compound & symmetry & case & expt. & method & mean atomic volume [Å³ per atom] \\
\hline
MgVO3 & Cmcm & -2% [001] uniaxial strain & unstrained MgVO3 (Cmmm): volume = 13.88 Å³/atom (diffraction) & HISS & 14 \\